Calculated properties

Compound & Space group & System & Theory & Remark & Result & expt. \\
\hline
Cs3FO4S & P-43m & - & DFT-PBEsol & - & electron band mass 0.45 m₀ & - \\
hafnium vanadium sulfide Hf2VS6 & R-3 & - & vdW-DF2 & - & net spin moment 0.11 μB/atom & - \\
C3NNb2V2 & R-3m & - & DFT-HSE06 & - & compression modulus 331 GPa & - \\
1T-NbS2 & - & - & GFN1-xTB (tight binding) & - & average DOS within approximately ±0.2 eV of the Fermi level 1.100 states/eV per atom; average band velocity magnitude at E_F 2.099 10⁵ m/s & - \\
chromium iron hydride CrFeH & Pmma & - & SevenNet-l3i5 (machine-learned potential) & without LO-TO splitting & maximum zone-center phonon frequency (no LO-TO splitting) 1473 cm^-1 & - \\
CFe2Ge2Y2 & C2/m & - & MACE-MPA-0 (machine-learned potential) & - & cell volume per atom 16.2 Å³ per atom & - \\
lithium scandium palladium germanide LiScPdGe & P-43m & -1.5% biaxial strain in the (111) plane, other dimensions held & DFT-PBEsol & - & average DOS within approximately ±0.4 eV of the Fermi level 0.457 states/eV per atom; strain energy 5.064 meV/atom; average in-plane stress (σ_xx + σ_yy)/2 (tensile > 0) -3.390 GPa & - \\
indium gallium antimonide InGaSb2 & P4/mmm & - & SCAN & doubtful: it includes the strain energy of another functional's geometry & formation enthalpy 0.04 eV/atom & - \\
FeRh2Ge & I4/mmm & spins 120° spiral & DFT-PBEsol & - & average DOS within approximately ±0.4 eV of the Fermi level 0.949 states/eV per atom; maximum local spin moment 2.970 Bohr magnetons; ΔE vs. the FM-start solution 73.75 meV per Fe atom & - \\
beta-InSe & - & +2% uniaxial strain along [0001] & evGW@r²SCAN & - & computed minimum direct band gap 1.721 eV & unstrained InSe (P63/mmc): band gap = 1.28 eV \\
PtCo4Ni3 & Pmm2 & - & PET-OMat-S (machine-learned potential) & - & cell volume per atom 11.5 Å³ per atom & - \\
AgO8S2Y & C2/m & on the lattice of AgInS2O8 & DFT-r2SCAN & - & mean distance to the closest neighbouring atom 1.608 Å; mean Y-site bond distance (CN = 6) 2.235 Å & - \\